Calculated properties

formula  symmetry  case  method  remark  result  experimental value
CaMg8Rh4  C2/m  point defect B_i^0, 26-atom supercell, elemental reference states  PET-OMat-S (machine-learned potential)  -  defect formation energy 0.6 eV  -
PdNi3  C2/m  (010) surface, 3.9 Å film  HSE06  -  theoretical band gap 0.0 eV  -
Cs2WOBr5  I4mm  -  r2SCAN  -  lattice constant a 7.495 Å; lattice constant c 10.96 Å; density 4.665 g/cm³; mean distance to the nearest neighbour 2.654 Å; mean distance from Br to its nearest neighbour 2.591 Å  -
chalcopyrite cadmium germanium diarsenide  I-42d  -  HISS  -  theoretical widest gap near the Fermi level 0.907 eV; theoretical gap between filled and empty levels 0.907 eV  band gap = 0.57 eV
Ir12Co2Ru  I4/m  -  PET-OMat-S (machine-learned potential)  -  elastic Debye temperature 429.4 K  -
cubic indium digermanate  -  -  PBEsol  -  energy of formation -1.8 eV/atom  -
Sc4CS3  Cmmm  -  LDA  -  energy of formation -2.0 eV/atom  -
PbSn2Te3 (100) surface  Immm  d_slab = 9.0 Å  r²SCAN+rVV10+SOC  doubtful: it includes the strain energy of another functional's geometry  surface energy 0.3 J/m2  -